First-principles data

Crystal & Space group & System & experiment & Functional & Remark & Result \\
\hline
tetragonal Sr2PNbO6 & P4/mmm & - & - & DFT (PBE) & - & formation energy from the elements -2.4 eV atom⁻¹ \\
trigonal ordered VS1.5Te0.5 & P3m1 & - & - & PBE+D3(BJ) & - & mass density 4.974 g/cm3; ⟨d_NN⟩ 2.400 Å; lattice constant a 3.229 Å; unit-cell parameter c 12.04 Å; mean V-site bond distance (CN = 6) 2.433 Å \\
cubic CoSi & Fm-3m & - & CoSi (P213): density = 6.582 g/cm³ (X-ray) & DFT (PBEsol) & - & mass density 5.899 g/cm3; ⟨d_NN⟩ 2.305 Å; lattice constant a 4.610 Å; shortest Co nearest-neighbor distance 2.305 Å \\
TaNbO5 & Pm & - & - & GW (G0W0@PBE) & - & theoretical VBM–CBM gap 3.1 eV \\
orthorhombic FeGe2 & Fmmm & - & FeGe2 (I4/mcm): ordered moment = 1.2 μB (for Fe) & RPBE & doubtful: the run may have ended in a false, metastable or unconverged electronic or spin state & electronic DOS in a window of about ±0.4 eV centered on the Fermi energy 0.421 states/eV per atom; largest single-site spin moment (m_max) 1.378 μB \\
Sn3SiC4 & P-43m & - & - & DFT (PBE) & - & cell volume per atom 15 Å³ per atom \\
IrGe & Pnma & +1% biaxial strain in the (001) plane, other dimensions held & - & DFT (PBEsol) & - & electronic DOS in a window of about ±0.2 eV centered on the Fermi energy 0.561 states/eV per atom; total energy per atom referenced to zero strain 3.961 meV per atom; average in-plane stress (σ_xx + σ_yy)/2 (tensile > 0) 4.382 GPa \\
tetragonal MgCu2 & I4/mmm & - & MgCu2 (Fd-3m): formation enthalpy = -38.09 kJ/mol, or -0.1316 eV/atom (calorimetry) & PBE+D3 & doubtful: it includes the strain energy of another functional's geometry & formation energy from the elements 0.0 eV atom⁻¹ \\